Within PET-OMat-S (machine-learned potential), orthorhombic RbLaSi₄ (Pmmm) is found to have a formation energy of -0.22 eV/atom.
Within MACE-MPA-0 (machine-learned potential), Ti2CoNiSi2 (Amm2) is found to have a shear modulus (Hill average) of 82.23 GPa and a Young's modulus (Hill average) of 214.3 GPa.
Within LDA, zinc-blende Si₀.₅Ge₀.₅ ((110) in-plane biaxial strain of +2.4%) is found to have a volume of 21.4 Å³/atom.
Within GGA-PBE, face-centered cubic ruthenium is found to have a bulk modulus of 313 GPa. When Ru (hexagonal, P63/mmc) is measured, the bulk modulus is 321 GPa.
Within GGA-PBEsol, rhombohedral W₂Si₃C₅ (R3m) (-2% strain applied along the [0001] axis) is found to have a mean transverse strain of 0.533 %.
Within GGA-PBEsol, tetragonal Ti₅Te₄ (I4/m) (at a pressure of 8 GPa) is found to have a density of states within about 0.2 eV of the Fermi level of 0.671 states/eV per atom.
Within MACE-MPA-0 (machine-learned potential), cubic MgLu₂Ga (Fm-3m) is found to have a shear modulus (Hill average) of 29.41 GPa, a Young's modulus (Hill average) of 75.09 GPa, an elastic constant C11 of 78.00 GPa, an elastic constant C12 of 45.05 GPa, an elastic constant C44 of 43.33 GPa and a Poisson's ratio (Hill average) of 0.277.
Within GGA-PBE, hcp Co (P63/mmc) is found to have a lowest optical phonon at the zone centre (negative if imaginary) of 148.9 cm⁻¹.
cubic AgCu₂In (F-43m) (at a pressure of 6 GPa) was studied in GGA-PBEsol, where its density of states within about 0.2 eV of the Fermi level equals 0.258 states/eV per atom and its mean Fermi velocity equals 13.02 10⁵ m/s.
trigonal Co₃NiSiPb (P3m1) (-1.5% [0001] uniaxial strain, lateral dimensions fixed) was studied in r2SCAN+rVV10, where its magnetic moment equals 0.60 μB/atom.
monoclinic zirconium diselenide (ZrSe₂) (P2₁/c) was studied in PBE0@PBE, where its computed band gap equals 1.71 eV. Measurements on ZrSe2 (phase not stated) find a band gap of 1.2 eV (single crystal, 298 K, indirect, E perpendicular to c, optical transmission).
trigonal ordered Mg₀.₂₅Cd₀.₂₅Zn₀.₅S (P3m1) (-1.5% strain applied along the [0001] axis) was studied in PBE0@PBE, where its computed smallest direct gap equals 3.535 eV.
Within GGA-PBEsol, trigonal Al₃BN₄ (P3m1) is found to have a volume of 9.4 Å³/atom.
rhombohedral YInNi₂O₆ (R3) was studied in PET-OMat-S (machine-learned potential) (remark: without LO-TO splitting), where its highest zone-center phonon equals 547 cm-1.
quadruple perovskite calcium copper titanate ((111) in-plane biaxial strain of -1.5%) was studied in PET-OMat-S (machine-learned potential), where its volume equals 10.2 Å³/atom. Measurements on unstrained CaCu3Ti4O12 (Im-3) find a volume of 10.01 Å³/atom (diffraction).
Within r²SCAN, fcc aluminum is found to have a volume of 15.8 Å³/atom. When Al (Fm-3m) is measured, the volume is 16.60 Å³/atom (diffraction).
Within HSE06@PBE, orthorhombic GaB₅As₆ (Pmm2) is found to have a computed band gap of 1.09 eV.
Within HSE, trigonal ordered Ge₀.₅Si₀.₅C (P3m1) is found to have a computed smallest direct gap of 4.888 eV.
cubic YCo₂ (Fd-3m) (in the ZrCo₂ lattice) was studied in GGA-PBEsol (remark: doubtful: the average over energy may be far from the value at the Fermi level itself, and can even change the other way), where its density of states within about 0.2 eV of the Fermi level equals 1.193 states/eV per atom.
monoclinic BaSb₂ (P2₁/m) (+2.4% strain applied along the [001] axis) was studied in GGA-PBEsol (remark: doubtful), where its density of states within about 0.2 eV of the Fermi level equals 0.161 states/eV per atom.
Within r²SCAN, AuSn8Sb (C222) (+0.75% biaxial strain in the (001) plane) is found to have a longest distance from Au to its first shell of neighbours of 2.957 Å and a strain normal to the (001) plane of -0.788 %.
monoclinic Li₂VO₃ (Cc) (AFM stacking of FM (100) layers) was studied in r2SCANh, where its largest spin moment on one atom equals 0.788 μB.
Within GGA-PBEsol, hexagonal ScAl₂N₃ (P6₃mc) ([1-100], [11-20] shear strain component = +2.25%) is found to have a computed band gap of 3.18 eV.
Within SevenNet-0 (machine-learned potential), rhombohedral YGa₄N₅ (R-3m) (remark: without LO-TO splitting) is found to have a highest zone-center phonon of 607 cm-1.
orthorhombic WRe₃B₈ (Imm2) (+2.4% (001) biaxial strain, out-of-plane dimension fixed) was studied in GGA-PBEsol (remark: doubtful), where its energy relative to the unstrained cell equals 28.52 meV/atom.
trigonal titanium dioxide (TiO₂) (P3₂21) ((0001) in-plane biaxial strain of -0.8%) was studied in PBE0, where its computed smallest direct gap equals 5.724 eV. In experiments on unstrained TiO2 (anatase, I41/amd), the smallest direct gap is 3.98 eV (experiment quoted from earlier work).
InGaAlN3 (P3m1) was studied in GGA-PBE, where its electron effective mass equals 0.13 m_e.
wurtzite beryllium telluride (+1.5% strain applied along the [11-20] axis) was studied in GGA-PBEsol, where its mean transverse strain equals -0.301 %.
Within LDA, orthorhombic B₄N₃Sb (Imm2) (remark: doubtful: it includes the strain energy of another functional's geometry) is found to have a formation energy of 0.01 eV/atom.
Within RPBE+D3, monoclinic Hg₂ZnTe₃ (C2) is found to have a formation energy of -0.16 eV/atom.
SnSiGeO6 (P1) (+2.4% biaxial strain in the (010) plane) was studied in LDA, where its computed band gap equals 2.87 eV.
In8HfSiO16 (P-1) (at 6 GPa) was studied in GGA-PBEsol (remark: doubtful), where its hole mass (harmonic mean over directions) equals 3.937 m_e.